Within DFT-r2SCAN, CoFe2Ni in Imm2 is found to have a magnetization M of 1.99 μ_B/atom. The neutral point defect Si_{i} in GeSi3 in P2/m (32-atom cell, Ge-rich) was studied in PET-OMat-S (machine-learned potential), where its formation enthalpy equals 3.68 eV. The point defect As_{Se} (site 1 of 6) in PtSe6SnTi in P3m1 (1 in 24) was studied in PBE+D3(BJ), where its density of states N(E) averaged over approximately E_F ± 0.4 eV equals 0.356 states/eV per atom. Within DFT-r2SCAN, the La4O9Y2 (001) surface in C2/m (8.8 Å film) is found to have a valence band maximum below the vacuum level of 5.12 eV. the As2MgSn (11-20) surface in R3m (8.6 Å film) was studied in DFT-PBE, where its valence band maximum below the vacuum level equals 5.11 eV. Within DFT-PBE, the neutral point defect Va_{Pt} in PdPtSi in I-4m2 (24-atom cell, from the pure elements) (remark: doubtful: it includes the strain energy of another functional's geometry) is found to have a formation enthalpy of 1.89 eV. the MoP2 (010) surface in Cmc21 (11.1 Å film) was studied in DFT-PBEsol, where its mean NN distance equals 2.264 Å, its separation of the film's two opposite outermost atomic planes equals 10.07 Å and its minimum distance between any two atoms equals 2.150 Å. Ge substituting for As in lautite (CuAsS) in Pnma (1 in 8) was studied in PET-MAD-S 1.6 (machine-learned potential), where its substitutional energy equals -0.17 eV. Within rVV10, a two-dimensional structure of C2CoN2S2 in C2/m (1 layer) is found to have a magnetization M of 0.14 μ_B/atom. A sheet of AlGaCl6 was studied in DFT-PBE, where its E_vac − E_CBM equals 3.87 eV. Within DFT (LDA), AlIn3P4 in P-43m is found to have a theoretical band gap E_g of 1.01 eV. Experiment gives AlIn3P4 (alloy, P63mc) a band gap of 2.05 eV (nanostructure, 300 K, cathodoluminescence). Al8Nb3 in C2/m was studied in PET-OMat-S (machine-learned potential), where its shear modulus (VRH average) equals 86.93 GPa and its Young's modulus (Voigt–Reuss–Hill average) equals 211.9 GPa. A neutral Sc vacancy in ScCu2AlO4 in P-3m1 (32-atom cell) was studied in DFT-r2SCAN, where its theoretical maximum gap around the Fermi energy equals 1.751 eV and its theoretical E_gap (HOMO-LUMO) equals 0.000 eV. Within DFT-PBEsol, the point defect O_{N} in NW in P63mc (1 in 18) is found to have an a-axis lattice constant of 2.879 Å, a c-axis length of 6.454 Å, an average distance from the dopant site to its 4 nearest neighbors of 2.107 Å and a relative change in volume per atom of -0.078 %. The point defect Nb_{Ti} in LaSi2Ti in Pmc21 (12.5% Nb) was studied in DFT-PBE, where its a-axis lattice constant equals 3.733 Å, its lattice constant b equals 6.303 Å, its c-axis length equals 7.221 Å, its average distance from the dopant site to its 6 nearest neighbors equals 2.686 Å and its relative change in volume per atom equals -0.045 %. AlAs6Ga4In in C222 was studied in DFT-PBE, where its E_f equals -0.35 eV atom⁻¹. GeHg2O4 in Fddd was studied in PBE+D3(BJ), where its a-axis lattice constant equals 6.748 Å, its lattice constant b equals 10.96 Å, its c-axis length equals 11.54 Å, its density equals 8.370 g/cm³, its mean NN distance equals 1.864 Å and its mean interlayer spacing ⟨d⟩ equals 2.741 Å. When GeHg2O4 (Fddd) is measured, a = 6.603, b = 10.596, c = 11.485 Å (on the paper's own axes). CdHg3I8 in P-42m was studied in HSE06@PBE, where its theoretical maximum gap around the Fermi energy equals 2.211 eV and its theoretical E_gap (HOMO-LUMO) equals 2.211 eV. B2C4Sc3Zr in Amm2 was studied in DFT (LDA) (remark: doubtful: it includes the strain energy of another functional's geometry), where its mixing energy relative to Sc2BC2 and Zr2BC2 in the I4/mmm structure equals -15.10 meV atom⁻¹. Within HSE06@PBE, the Al5As4GaP2 (010) surface in Cm (12.0 Å film) is found to have a valence band maximum below the vacuum level of 5.72 eV. BaO3Te in P21/m was studied in SCAN, where its theoretical band gap E_g equals 3.07 eV. In the lab, it shows a band gap of 3.7 eV (powder, diffuse reflectance). A two-dimensional structure of GaSbSe2Te in C2/m (1 layer) was studied in PBE+D3(BJ) (remark: doubtful: the cells may differ in a second way, such as a distortion that only some of them made, so their differences needn't come from the stated change), where its cleaving energy equals 0.41 J/m^2. The point defect Pt_{Ru} in Al4CuRu in P4/nmm (1 in 4) was studied in AM05, where its density of states N(E) averaged over approximately E_F ± 0.4 eV equals 0.419 states/eV per atom. Within DFT-PBE, the (11-20) surface of InGaPSb in R3m (6.4 Å film) is found to have a valence band maximum below the vacuum level of 4.88 eV.